When NbMoO$_{5}$ in No. 107 (at 5 GPa) is calculated with GGA-PBEsol, the length of lattice vector a is 5.197 angstrom, the cell parameter along the c axis is 9.061 angstrom, the crystallographic density D$_{x}$ is 3.649 g/cm³, the average distance from each atom to its closest neighbor is 1.845 angstrom and the ⟨d⟩ from the Nb site to its 5 NNs is 1.905 angstrom. We ran LDA on AgAl in No. 166 (started as R-3m) (remark: doubtful) and found that its ⟨v$_{F}$⟩ is 8.573 10⁵ m/s. When Y$_{2}$HfZrO$_{7}$ in No. 8 is calculated with GGA-PBE (remark: doubtful), the hole conductivity effective mass (directional harmonic mean) is 2.424 m_e. When WMoS$_{2}$Se$_{2}$ in No. 156 (+2.4% biaxial strain in the (0001) plane) is calculated with PBE+D3(BJ), the volume is 19.3 Å³/atom. When YAlB$_{2}$N$_{4}$ in No. 156 is calculated with PET-OMat-S (machine-learned potential) (remark: doubtful: it includes the strain energy of another functional's geometry), the ΔH$_{f}$ is -0.16 eV atom⁻¹. We ran MACE-MPA-0 (machine-learned potential) on W6IrPt in P4/mmm and found that its compression modulus is 286 GPa. We ran GGA-PBE on strontium titanium oxide in No. 99 (on the lattice of BaTiO3) (remark: without LO-TO splitting) and found that its highest Γ-point phonon frequency is 616 cm-1. When unstrained SrTiO3 (cubic perovskite, Pm-3m) is measured, the highest zone-centre phonon is 546 cm⁻¹ (earlier experimental reports). When Ta2NbN3 in Cm (+2% biaxial strain in the (001) plane) is calculated with GGA-PBEsol, the largest Ta–ligand distance in the first coordination shell is 2.265 angstrom and the strain along the (001) plane normal is -1.094 %. When GeSiO$_{4}$ in No. 82 is calculated with GGA-PBEsol, the calculated band gap is 4.62 eV. We ran MACE-MPA-0+D3(BJ) (machine-learned potential) on GeSi$_{6}$C$_{7}$ in No. 119 (-2% biaxial strain in the (100) plane) and found that its volume is 10.2 Å³/atom. When gold in No. 225 is calculated with revPBE, the volume is 18.6 Å³/atom. In the lab, Au (Fm-3m) shows a volume of 16.88 Å³/atom (293 K, diffraction). When RuNiGeSi in P21 (+0.5% uniaxial strain along [010]) is calculated with GGA-PBE, the energy relative to the unstrained structure is 0.165 meV/atom and the σ (uniaxial, tension positive) is 0.788 GPa. We ran GGA-PBE on Cu3Au-type VPt$_{3}$ (on the lattice of VZn3) and found that its average distance from each atom to its closest neighbor is 2.707 angstrom and its ⟨d⟩ from the Pt site to its 12 NNs is 2.707 angstrom. We ran RPBE on rocksalt lutetium monosulfide in No. 225 and found that its ΔH$_{f}$ is -1.74 eV atom⁻¹. Measurements on it find a formation enthalpy of -416.6 kJ/mol, or -2.159 eV/atom (powder, 298 K, Knudsen effusion mass spectrometry with Gibbs-Duhem integration). We ran GGA-PBEsol on Co$_{2}$PtPd$_{2}$Ni$_{3}$ in No. 25 (+1.5% shear strain between [001] and [100]) and found that its average distance from each atom to its closest neighbor is 2.520 angstrom, its min. Ni–1NN distance is 2.497 angstrom and its largest Ni–ligand distance in the first coordination shell is 2.666 angstrom. We ran MACE-MPA-0 (machine-learned potential) on K4ZnAsP in R3m (+1.5% uniaxial strain along [11-20]) and found that its energy relative to the unstrained structure is 0.581 meV/atom and its σ (uniaxial, tension positive) is 0.344 GPa. When SrCaZrTiO$_{6}$ in No. 85 is calculated with rigid-ion Morse (force field), the volume is 12.7 Å³/atom. We ran MACE-MPA-0 (machine-learned potential) on TiBNP in No. 187 (remark: doubtful: it includes the strain energy of another functional's geometry) and found that its ΔH$_{f}$ is -0.65 eV atom⁻¹. When tetragonal WSi2 in I4/mmm (+1% biaxial strain in the (001) plane) is calculated with MACE-MPA-0 (machine-learned potential), the volume is 13.7 Å³/atom. Measurements on unstrained WSi2 (I4/mmm) find a volume of 13.48 Å³/atom (diffraction). We ran MACE-MPA-0 (machine-learned potential) on lead zirconate titanate 50/50 in No. 99 and found that its volume is 14.7 Å³/atom. When portlandite (CaH$_{2}$O$_{2}$) (+1.5% biaxial strain in the (0001) plane, other dimensions held) is calculated with PBE+D3(BJ), the lowest optical phonon frequency at Γ (imaginary shown as negative) is 241.7 cm-1, the relative permittivity ε$_{r}$ (electronic contribution, averaged over directions) is 2.706, the orientationally averaged refractive index in the long-wavelength limit is 1.645 and the birefringence (n$_{e}$ − n$_{o}$) is -0.074. Experiment gives unstrained CaH2O2 (P-3m1) a refractive index of 1.574 (at 589 nm). Experiment gives unstrained CaH2O2 (portlandite, P-3m1) a size of the birefringence of 0.029 (optically negative). We ran CHGNet 0.3.0 (machine-learned potential) on Mn4GaAlB4 in C2/m (+1.5% biaxial strain in the (010) plane) and found that its energy relative to the unstrained structure is 2.895 meV/atom and its mean in-plane stress (negative in compression) is 3.046 GPa. When Ti$_{4}$C$_{3}$N in No. 166 (+0.75% biaxial strain in the (0001) plane) is calculated with MACE-MPA-0 (machine-learned potential), the energy relative to the unstrained structure is 2.020 meV/atom and the mean in-plane stress (negative in compression) is 4.280 GPa. When W$_{2}$MoReS$_{8}$ in No. 25 (-0.75% uniaxial strain along [100]) is calculated with PBE+D3(BJ), the volume is 17.2 Å³/atom. When Sn3SiS4Se4 in P-3m1 is calculated with vdW-DF, the volume is 26.4 Å³/atom. When Al$_{7}$Ge$_{2}$Si$_{7}$ in No. 156 is calculated with MACE-MPA-0 (machine-learned potential), the C$_{44}$ is 14.96 GPa, the ν$_{VRH}$ is 0.399, the polycrystalline longitudinal sound velocity is 5.548 km s⁻¹, the transverse acoustic velocity v$_{T}$ in polycrystalline form is 2.275 km s⁻¹ and the Debye characteristic temperature from elastic data is 269.7 K. When AlBN$_{2}$ in No. 8 is calculated with HSE06@PBE, the calculated band gap is 3.66 eV. We ran r2SCANh on NaAuTe in No. 129 and found that its calculated band gap is 0.55 eV. When Li$_{2}$Mg$_{2}$CO in No. 160 is calculated with MACE-MPA-0+D3(BJ) (machine-learned potential), the C$_{44}$ is 91.81 GPa. When SrZrPt2Ga2 in Imm2 (at 0.5 GPa) is calculated with rev-vdW-DF2, the volume is 20.4 Å³/atom. When TlNiAlF6 in P-31c is calculated with PBE+U, the volume is 13.0 Å³/atom. We ran GGA-PBEsol on Fe2CoPt in Cmcm (+4.5% shear strain between [010] and [100]) and found that its electronic density of states near the Fermi level (within about 0.2 eV) is 0.820 states/eV per atom, its spin polarization near E$_{F}$ is -51.64 %, its maximum site-projected spin moment is 2.674 Bohr magnetons, its energy relative to the unstrained structure is 8.407 meV/atom and its stress in shear is 4.921 GPa.